{"formula": "Ga2AlP2As", "sg": "Imm2", "xc": "DFT (PBEsol)", "volume [Å³/atom]": 21.0}
{"formula": "La4Se3O4", "sg": "Amm2", "xc": "DFT (PBEsol)", "volume [Å³/atom]": 20.4, "experimental value": "volume = 21.19 Å³/atom (diffraction)"}
{"formula": "indium gallium aluminum phosphide InGa3Al2P6", "sg": "P-4m2", "xc": "GFN1-xTB (tight binding)", "volume [Å³/atom]": 22.6}
{"formula": "CsNaCl2", "sg": "R-3m", "case": "+1.5% biaxial strain in the (0001) plane", "xc": "DFT-LDA", "volume [Å³/atom]": 29.0}
{"formula": "intermetallic ScCu2", "sg": "I4/mmm", "case": "at 5 GPa", "xc": "PET-OMAD-S (machine-learned potential)", "volume [Å³/atom]": 13.9}
{"formula": "strontium magnesium platinum oxide Sr3MgPtO6", "sg": "R-3c", "xc": "PET-OMat-S (machine-learned potential)", "volume [Å³/atom]": 13.9, "experimental value": "volume = 13.56 Å³/atom (293 K, diffraction)"}
{"formula": "cobalt nickel germanide CoNiGe2", "sg": "Pmc2_1", "xc": "DFT-LDA", "volume [Å³/atom]": 12.5}
{"formula": "rhombohedral tungsten disulfide", "xc": "PET-OMat-S+D3(BJ) (machine-learned potential)", "volume [Å³/atom]": 17.6, "experimental value": "volume = 17.74 Å³/atom (diffraction)"}
{"formula": "titanium zirconium oxide TiZrO4", "sg": "P-4m2", "xc": "DFT (PBE)", "volume [Å³/atom]": 10.9}
{"formula": "KTi2CP", "sg": "P4mm", "case": "-2.25% biaxial strain in the (110) plane", "xc": "DFT (PBEsol)", "volume [Å³/atom]": 20.7}
{"formula": "strontium chromium nitride Sr3CrN3", "sg": "P6_3/m", "case": "+3% uniaxial strain along [0001]", "xc": "SevenNet-l3i5 (machine-learned potential)", "volume [Å³/atom]": 20.4}
{"formula": "barium lead tin oxide BaPb2Sn3O9", "sg": "P4/mmm", "xc": "SevenNet-l3i5 (machine-learned potential)", "volume [Å³/atom]": 14.3}